First-principles data

Task: estimate the DFT-r2SCAN result for hexagonal AcH3 (P63/m, #176).
Answer: calculated E_g 3.19 eV

Q: What does DFT-r2SCAN give for cubic Pt3Ga7 (Im-3m, #229)?
A: The crystal density is 10.47 g/cm^3, the E_compound − E_competing phases is 9 meV/atom, the cohesion energy is 4.25 eV/atom and the DOS(E_F) is 0.23 per eV per atom.

Q: What does DFT-PBEsol give for trigonal Ni2Al2Ge (P-3m1, #164)?
A: The electron-phonon resistivity at 300 K is 7.8 micro-ohm cm.

Q: What does DFT-r2SCAN give for orthorhombic KNb2S4 (Pmm2, #25)?
A: The formation enthalpy is -1.43 eV/atom.

Task: estimate the r2SCAN+rVV10 result for trigonal InGaHfS5 (P-3m1, #164).
Answer: VB1–VB2 splitting at the VBM 0.44 eV, smallest splitting between the lowest and next conduction bands near the conduction band minimum 0.29 eV, smallest energy separation to the next band among states near the valence band maximum 0.09 eV and average in-plane electron effective mass 0.22 m₀

Q: What does DFT (LDA) give for orthorhombic TlCa2SbTe4 (Cmmm, #65) (remark: without LO-TO splitting)?
A: The highest optical phonon frequency at Γ is 197 cm⁻¹.

Task: estimate the PET-MAD, anharmonic (SCPH), on a structure that the potential relaxed and DFT didn't result for Ca3SnO (R-3m) (temperature: 300).
Answer: static ω_min in the supercell (SCPH, ML potential, T = 300 K) 44 cm⁻¹, static frequency of the softest cell-doubling mode at 300 K (SCPH, machine-learned potential) 44 cm⁻¹, lowest static optical phonon frequency at Γ, if that mode is polar (SCPH, ML potential, 300 K) 74 cm⁻¹, degree of anharmonicity at 300 K with zero-point vibrations included (SCPH, ML potential) 0.22, vibrational free energy at 300 K from SCPH with a machine-learned potential -9.8 meV/atom and lowest temperature of dynamical stability from SCPH with an MLIP 0.0 K

Q: What does the Bethe-Salpeter equation (on r2SCAN's bands) give for monoclinic SiBrCl (P21/m, #11)?
A: The S_1 exciton binding energy (BSE) is 1.009 eV, the energy of the first bright exciton relative to the lowest singlet exciton is 0.000 meV, the first bright exciton's total oscillator strength is 1.21 per nm³, the oscillator strength of the first bright exciton along its strongest polarization direction is 3.6 per nm³ and the exciton singlet–triplet splitting is 191.5 meV.

Q: What does DFT-HSE06 give for rhombohedral AgSbO3 (R-3c, #167)?
A: The calculated smallest direct band-gap energy E_g,dir is 1.05 eV.
Experiment gives AgSbO3 (Fd-3m) a band gap of 2.3 eV (powder, spectroscopic ellipsometry).

Task: estimate the r2SCAN+rVV10, harmonic result for NaAuTe (Pnma) (element: Na).
Answer: one-dimensional root-mean-square displacement of sodium at 298 K from dispersion-corrected r2SCAN 0.205 angstrom

Q: What does r2SCAN+rVV10 with independent particles and HSE06's gap, at long wavelengths give for delafossite CuAlO2 (R-3m, #166)?
A: The Δn(ω→0) in the IPA is 0.290 and the independent-particle refractive index in the long-wavelength limit is 2.15.

Task: estimate the DFT-r2SCAN result for Li2MnSn (F-43m).
Answer: crystal density 4.43 g/cm^3 and cohesion energy 2.73 eV/atom

Q: What does r2SCAN+rVV10 give for hexagonal Sc2NbVN4 (P-6m2, #187)?
A: The formation enthalpy is -1.85 eV/atom.

Q: What does r2SCAN+rVV10 give for defect chalcopyrite HgGa2S4 (I-4)?
A: The bulk modulus B is 46 GPa.
Measurements on it find a bulk modulus of 48.4 GPa (powder, high-pressure XRD in methanol-ethanol).

Q: What does DFT-HSE06 give for orthorhombic KAuS (Cmcm, #63)?
A: The average volume per atom is 29.0 Å³/atom.
In the lab, it shows a volume of 26.89 Å³/atom (diffraction).

Task: estimate the DFT-r2SCAN result for orthorhombic ThCoSi2 (Cmcm, #63).
Answer: magnetic moment 0.00 Bohr magnetons per atom